## SbSiTe3 [R-3]
DFT (r2SCAN) results
crystallographic density Dx: 5.18 g/cc
decomposition energy ΔEd (compound minus competing phases): -22 meV/atom
cohesive energy per atom: 2.95 eV per atom

## CaOHCl [P63mc]
r2SCAN+rVV10 results
magnetic moment per atom: 0.0 μB per atom

## Sr2TeF2 [P-3m1]
G0W0 with the Bethe-Salpeter equation (from r2SCAN) results
calculated G0W0+BSE optical gap: 3.17 eV
lowest direct exciton energy (G0W0+BSE): 3.20 eV
calculated binding energy of the exciton associated with the optical gap: 0.39 eV

## HgAg2GeSe4 [P1]
hybrid DFT (HSE06) results
remark: relaxed again into space group I-4
bulk modulus calculated with the HSE06 hybrid functional: 49 GPa
shear modulus calculated with the HSE06 hybrid functional: 15 GPa
HSE06 Young's modulus: 42 GPa

## Fe3GaAl2 [Pmmm]
DFT (r2SCAN) results
maximum local magnetic moment: 2.30 μB
saturation magnetization: 0.00 T
magnitude of the spin polarization at the Fermi level: 0.00 %

## Cu2SiS3 [Cmc21], (010) facet
r2SCAN+rVV10 results
γ_surf: 0.6 J/m²

## Ga2SbP [I-42d], (211) facet
r2SCAN+rVV10 results
γ_surf: 0.9 J/m²

## Nb5Sr2O9 [P4/mmm], (001) facet
DFT (r2SCAN) results
γ_surf: 1.2 J/m²

## BaZnPF [P4/nmm]
AFQMC on the volume (with the RPA's size correction) results
bulk modulus K calculated with AFQMC: 60.6 GPa
volume from auxiliary-field quantum Monte Carlo: 20.23 Å³ per atom
auxiliary-field quantum Monte Carlo correction to the volume: -0.6 %
measured: volume 20.42 Å³/atom (293 K, diffraction)

## TbLi3As2 [P-3m1]
DFT (r2SCAN) results
formation energy: -1.2 eV per atom

## AlSi6As [R3m]
r2SCAN+rVV10 results
volume: 21 Å³ per atom

## Mo4N3 [P63/mmc]
DFT (r2SCAN) results
magnetic moment per atom: 0.0 μB per atom

## MnY2S4 [Cmc21], (012) facet
DFT (r2SCAN) results
remark: perhaps lowered by a distortion
γ_surf: 0.8 J/m²

## In4Cr [Im-3m], (321) facet
DFT (r2SCAN) results
γ_surf: 0.8 J/m²

## IrY2O6 [P21/c]
DFT (r2SCAN) results
formation energy: -2.5 eV per atom

## Ti2SbP [P63/mmc]
DFT (r2SCAN) results
bulk modulus: 121 GPa

## Pt2Bi3 [P63/mmc], (21-30) surface
DFT (r2SCAN) results
remark: perhaps lowered by a distortion
γ_surf: 0.5 J/m²

## Sn2ZnBeAs4 [I-4]
DD-RSH-CAM with spin-orbit coupling results
calculated band gap Eg: 1.1 eV

## V2MnO5 [Cmcm]
r2SCAN+U results
maximum local magnetic moment: 4.10 μB
saturation magnetization: 0.00 T
energy of the lowest non-ferromagnetic order relative to the ferromagnetic state: -7.4 meV per magnetic atom

## Ni3Sc2Si4 [Cmce], (101) facet, spin-restricted
DFT (r2SCAN) results
γ_surf: 1.6 J/m²

## NaPd3H2 [Cmmm]
DFT (r2SCAN) results
crystallographic density Dx: 8.36 g/cc
decomposition energy ΔEd (compound minus competing phases): 17 meV/atom
cohesive energy per atom: 3.20 eV per atom
electronic density of states at the Fermi level N(EF): 0.24 per eV per atom

## ZnMn2N [Cmcm], u: 6.8, double counting: fixed, bands: pbesol, kelvin: 600
PBEsol+DMFT at 600 K with U = 6.8 eV and a fixed double counting, paramagnetic results
gap in the paramagnetic DMFT spectral function: 0.0 eV
largest long-lived local moment along one axis in paramagnetic DMFT: 3.01 μB
largest equal-time local moment ⟨m_z²⟩^(1/2) from dynamical mean-field theory (DMFT): 3.33 μB

## Sr7ZrB6O18 [R-3]
DFT (r2SCAN) results
calculated band gap Eg: 4.7 eV

## cryolite-type Na3CuF6 [P21/c]
spin-polarised G0W0 from HSE06 (with r2SCAN+U's spin-orbit coupling added) results
conduction band edge spin splitting (HSE06+G0W0 with SOC): 3.59 eV
G0W0(HSE06) quasiparticle gap including SOC: 6.29 eV
energy of the lowest unoccupied d state above the CBM (G0W0 on HSE06, with SOC): 0.00 eV